1. RhIr4 (I4/m): DFT-r2SCAN net magnetization 0.00 μB per atom
2. cubic Ba₃Ru₄Sn₁₃ (Pm-3n, no. 223): DFT-r2SCAN compression modulus 72 GPa
3. tetragonal NbZnAl₂ (P4/mmm, no. 123): DFT-r2SCAN average volume per atom 15.3 Å3/atom
4. tetragonal Y₃NiSb₃ (P4/nmm, no. 129): DFT-r2SCAN compression modulus 71 GPa
5. rhombohedral NiHf(BO₃)₂ (R-3, no. 148), neutral O monovacancy, oxygen chemical potential at its upper limit: DFT-r2SCAN defect formation energy 6.63 eV
6. (101) orthorhombic B₅CN₄ surface (Pmma, no. 51): DFT-r2SCAN surface formation energy 3.11 J/m2
7. triclinic Ca₁₆YCu₃₁O₆₄ (P1, no. 1): r²SCAN+U ΔE_f -1.53 eV per atom
8. monoclinic RbY₂Ti₂TaO₁₀ (P2₁/c, no. 14): DFT-HSE06 theoretical minimum direct band gap 4.72 eV
9. orthorhombic nickel monoboride (NiB) (Cmcm, no. 63), (111) slab: the study of adsorption in HSE06+D4 (starting from r²SCAN's structures) H adsorption energy (HSE06+D4) -0.54 eV, S adsorption energy (HSE06+D4) -1.64 eV, ΔE_H* − ΔE_S* at the HSE06-D4 level 1.10 eV
10. orthorhombic Sr₂LaAlO₅ (Ima2, no. 46), site: Sr2: an estimate of Ce³⁺'s light (PBEsol ΔSCF and a learned potential's force constants, scaled to measurement) estimated photon energy of 5d → 4f emission from trivalent cerium 2.27 eV
11. MgIn4Te4 (P-3m1): r²SCAN+rVV10 shear modulus of elasticity 21 GPa, elastic modulus 55 GPa
12. monoclinic Pt₂Sb₃Te (P2₁, no. 4): r²SCAN+rVV10 theoretical band gap 0.00 eV
13. tetragonal Ni₄IrPd₃ (P4/mmm, no. 123): DFT-r2SCAN shear modulus of elasticity 85 GPa, elastic modulus 223 GPa
14. tetragonal BeAl₂SnN₄ (I-42m, no. 121): DFT-r2SCAN average volume per atom 10.7 Å3/atom
15. Cs3Ga3C16 (P6/mmm), (0001) surface: r²SCAN+rVV10 vacuum work function 2.12 eV
16. trigonal NaSr₂CrO₄(SO₄)(OH) (P3₁21, no. 152): DFT-PBEsol net magnetization 0.00 μB per atom
17. tetragonal Sr₄GeTe₂ (I-42d, no. 122): r²SCANh ΔE_f -1.43 eV per atom
18. tetragonal manganese mononitride (MnN) (P4/mmm, no. 123): DFT-r2SCAN area-averaged γ of the equilibrium crystal shape (ECS) 0.37 J/m2, surface area fraction of the dominant form on the equilibrium crystal shape 70 %, flatness of the Wulff construction 4.73, elongation of the Wulff shape 1
19. tetragonal RbGa₂Al₅O₂N₆ (I-4m2, no. 119): DFT-HSE06 theoretical minimum direct band gap 4.62 eV
20. rhombohedral Sb₄Te (R-3m, no. 166): r²SCAN+D4 theoretical density 6.43 g/cm^3, energy relative to competing phases 35 meV/atom, total DOS at the Fermi energy 0.29 per eV per atom
21. (100) orthorhombic LaNb₃O₉ surface (Pnma, no. 62): DFT-r2SCAN surface formation energy 1.08 J/m2
22. orthorhombic K₄₇Mg₈Hg₂I₆₃ (Pmm2, no. 25): r²SCAN+rVV10 net magnetization 0.00 μB per atom
23. tetragonal Ti₃MoGa₄ (I4/mmm, no. 139): DFT-PBEsol theoretical density 7.22 g/cm^3, energy relative to competing phases 66 meV/atom, total DOS at the Fermi energy 0.65 per eV per atom
24. monoclinic Cs₄NaSnWO₃F₉ (P2₁/m, no. 11): DFT-HSE06 theoretical minimum direct band gap 5.31 eV, theoretical band gap with SOC 5.31 eV